First-principles data

FePdSi$_2$ (space group P2$_1$, No. 4) was studied in DFT-PBE, where its a-axis length equals 4.639 angstrom, its lattice parameter b equals 4.643 angstrom, its unit-cell parameter c equals 4.656 angstrom, its density equals 7.239 g/cm3, its average nearest-neighbour interatomic distance equals 2.368 angstrom and its conventional unit-cell parameter β equals 92.13 degrees.
HfZr$_4$ (space group P$\bar{6}$m2, No. 187) was studied in DFT-r2SCAN, where its a-axis length equals 3.236 angstrom and its unit-cell parameter c equals 25.66 angstrom.
Within DFT-PBEsol, W substituting for Ta in NbTaSi2 (space group Pmm2) (1 in 8) is found to have an a-axis length of 3.206 angstrom, a lattice parameter b of 3.976 angstrom, a unit-cell parameter c of 4.883 angstrom, an avg. dopant–NN distance (12 neighbors) of 2.805 angstrom and a relative variation of the volume per atom of -0.346 %.
Within DFT-PBEsol, a cobalt-for-nickel substitution (site 1 of 4) in MnFe$_2$Ni$_9$ (space group P4/mmm, No. 123) (11.1% Co) is found to have an a-axis length of 3.500 angstrom, a unit-cell parameter c of 10.46 angstrom, an avg. dopant–NN distance (12 neighbors) of 2.469 angstrom and a relative variation of the volume per atom of -0.081 %.
Within DFT-PBE, Al substituting for Co (site 2 of 2) in C14 TaCo2 (space group P63/mmc) (1 in 24) is found to have an a-axis length of 4.783 angstrom, a unit-cell parameter c of 7.728 angstrom, an avg. dopant–NN distance (6 neighbors) of 2.407 angstrom and a relative variation of the volume per atom of 0.564 %.
ScIn2AlO6 (space group R3) was studied in DFT-PBEsol, where its a-axis length equals 5.279 angstrom and its unit-cell parameter c equals 14.06 angstrom.
An antimony-for-silicon substitution in MgZnSiO$_4$ (space group Imma, No. 74) (1 in 4) was studied in DFT-PBE, where its a-axis length equals 5.860 angstrom, its lattice parameter b equals 5.971 angstrom, its unit-cell parameter c equals 8.384 angstrom, its avg. dopant–NN distance (4 neighbors) equals 2.013 angstrom and its relative variation of the volume per atom equals 6.352 %.
Hf substituting for Sc in Sc4Ir7Si6 (space group Im-3m) (1 in 8) was studied in DFT-r2SCAN, where its a-axis length equals 8.024 angstrom, its avg. dopant–NN distance (12 neighbors) equals 2.864 angstrom and its relative variation of the volume per atom equals 0.024 %.
Sr$_2$TiRuO$_6$ (space group I4/m, No. 87) was studied in DFT-PBE, where its a-axis length equals 5.577 angstrom and its unit-cell parameter c equals 7.887 angstrom.
Within DFT (LDA), PdNi (space group R$\bar{3}$m, No. 166) is found to have an a-axis length of 2.631 angstrom, a unit-cell parameter c of 12.37 angstrom, a density of 11.09 g/cm3, an average nearest-neighbour interatomic distance of 2.561 angstrom and a minimum nearest-neighbour distance of 2.561 angstrom.
Within DFT-PBE, ScGaN$_2$ (space group R$\bar{3}$m, No. 166) is found to have an a-axis length of 3.142 angstrom and a unit-cell parameter c of 14.95 angstrom.
Zn substituting for Al in Ag6AlBi (space group Pmm2) (1 in 4) was studied in DFT-PBE, where its a-axis length equals 4.715 angstrom, its lattice parameter b equals 6.481 angstrom, its unit-cell parameter c equals 5.041 angstrom, its avg. dopant–NN distance (12 neighbors) equals 2.956 angstrom and its relative variation of the volume per atom equals -0.144 %.
SnGeSe$_2$ (space group Pmc2$_1$, No. 26) was studied in rVV10, where its a-axis length equals 4.081 angstrom, its lattice parameter b equals 4.577 angstrom, its unit-cell parameter c equals 11.54 angstrom, its density equals 5.383 g/cm3, its average nearest-neighbour interatomic distance equals 2.663 angstrom and its Sn–neighbour distance averaged over the 3 closest atoms equals 2.836 angstrom.
Cd substituting for V in VAl3O6 (space group R3) (1 in 4) was studied in DFT-PBE, where its a-axis length equals 4.924 angstrom, its unit-cell parameter c equals 13.36 angstrom, its avg. dopant–NN distance (6 neighbors) equals 2.258 angstrom and its relative variation of the volume per atom equals 1.669 %.
C54 titanium digermanide was studied in DFT-PBE, where its a-axis length equals 5.066 angstrom, its lattice parameter b equals 8.654 angstrom, its unit-cell parameter c equals 8.829 angstrom, its density equals 6.628 g/cm3, its average nearest-neighbour interatomic distance equals 2.640 angstrom and its minimum nearest-neighbour distance equals 2.640 angstrom. Measurements on it find a = 8.611, b = 5.031, c = 8.789 Å (powder XRD, on the paper's own axes) and a density of 6.69 g/cm³ (TiSi2 type, X-ray).
Within DFT-PBE, boron subphosphide (space group R$\bar{3}$m, No. 166) is found to have an a-axis length of 5.993 angstrom and a unit-cell parameter c of 11.85 angstrom. As measured, it has a = 5.984, c = 11.85 Å (rhombohedral).
Within DFT-PBEsol, a zirconium-for-titanium substitution in HfTiN$_2$ (space group P4/mmm, No. 123) (12.5% Zr) is found to have an a-axis length of 3.106 angstrom, a unit-cell parameter c of 4.388 angstrom, an avg. dopant–NN distance (6 neighbors) of 2.248 angstrom and a relative variation of the volume per atom of 1.335 %.
Within DFT-PBE, Zn substituting for Li (9-fold site) in Na3Li3Bi2 (space group P-6m2) (11.1% Zn) is found to have an a-axis length of 5.227 angstrom, a unit-cell parameter c of 9.255 angstrom, an avg. dopant–NN distance (9 neighbors) of 2.961 angstrom and a relative variation of the volume per atom of 1.925 %.
Within PBE+D3(BJ), InGa$_3$Se$_3$S (space group P3m1, No. 156) is found to have an a-axis length of 3.786 angstrom and a unit-cell parameter c of 15.91 angstrom.
A gallium-for-silicon substitution in Si$_4$GeC$_3$ (space group P$\bar{4}$3m, No. 215) (6.25% Ga) was studied in DFT-PBE, where its a-axis length equals 4.697 angstrom and its relative variation of the volume per atom equals 0.777 %.
Within DFT-r2SCAN, TaMoN$_2$ (space group P$\bar{3}$m1, No. 164) is found to have an a-axis length of 2.886 angstrom and a unit-cell parameter c of 5.774 angstrom.
antifluorite magnesium silicide was studied in DFT-PBEsol, where its a-axis length equals 6.326 angstrom. When Mg2Si (Fm-3m) is measured, a = 6.39 Å (fluorite, X-ray powder diffraction).
Within DFT-r2SCAN, a bismuth-for-tellurium substitution (next to 4 Cd) in MgCd$_2$SeTe$_2$ (space group P3m1, No. 156) (1 in 8) is found to have an a-axis length of 4.476 angstrom, a unit-cell parameter c of 11.18 angstrom, an avg. dopant–NN distance (4 neighbors) of 2.845 angstrom and a relative variation of the volume per atom of 0.271 %.
Within PBE+D3(BJ), TiPBr (space group P3m1) is found to have an a-axis length of 3.491 angstrom and a unit-cell parameter c of 5.893 angstrom.
manganese(II) sulfide (space group R$\bar{3}$m, No. 166) was studied in DFT-PBEsol, where its a-axis length equals 3.574 angstrom and its unit-cell parameter c equals 8.650 angstrom.
Within DFT-r2SCAN, a gallium-for-zinc substitution (site 2 of 2) in CdZnS$_2$ (space group R3m, No. 160) (1 in 8) is found to have an a-axis length of 3.993 angstrom, a unit-cell parameter c of 39.41 angstrom, an avg. dopant–NN distance (4 neighbors) of 2.434 angstrom and a relative variation of the volume per atom of 1.347 %.
Within DFT-PBEsol, a cadmium-for-lithium substitution in LiNbS$_3$ (space group R$\bar{3}$, No. 148) (1 in 6) is found to have an a-axis length of 6.142 angstrom, a unit-cell parameter c of 17.49 angstrom, an avg. dopant–NN distance (6 neighbors) of 2.662 angstrom and a relative variation of the volume per atom of 0.827 %.
An antimony-for-molybdenum substitution in WMoSe$_2$Te$_2$ (space group P$\bar{6}$m2, No. 187) (1 in 4) was studied in rev-vdW-DF2, where its a-axis length equals 3.385 angstrom, its unit-cell parameter c equals 14.25 angstrom, its avg. dopant–NN distance (6 neighbors) equals 2.954 angstrom and its relative variation of the volume per atom equals 4.895 %.
A sheet of SnGeH was studied in DFT-PBE, where its a-axis length equals 4.363 angstrom, its lattice parameter b equals 7.292 angstrom and its thickness excluding van der Waals radii equals 8.669 angstrom.
A zinc-for-thallium substitution (site 5 of 5) in Li$_6$CdTl$_5$ (space group P3m1, No. 156) (1 in 15) was studied in DFT-PBEsol, where its a-axis length equals 4.777 angstrom, its unit-cell parameter c equals 12.03 angstrom, its avg. dopant–NN distance (14 neighbors) equals 3.079 angstrom and its relative variation of the volume per atom equals -1.800 %.
Hf$_2$Ti$_2$CN$_3$ (space group R3m, No. 160) was studied in DFT-PBEsol, where its a-axis length equals 3.110 angstrom and its unit-cell parameter c equals 30.26 angstrom.
Within DFT-r2SCAN, Ga substituting for Al (site 7 of 7) in Al13Os4 (space group C2/m) (7.69% Ga) is found to have an a-axis length of 17.55 angstrom, a lattice parameter b of 4.217 angstrom, a unit-cell parameter c of 7.788 angstrom, an avg. dopant–NN distance (12 neighbors) of 2.741 angstrom and a relative variation of the volume per atom of 0.070 %.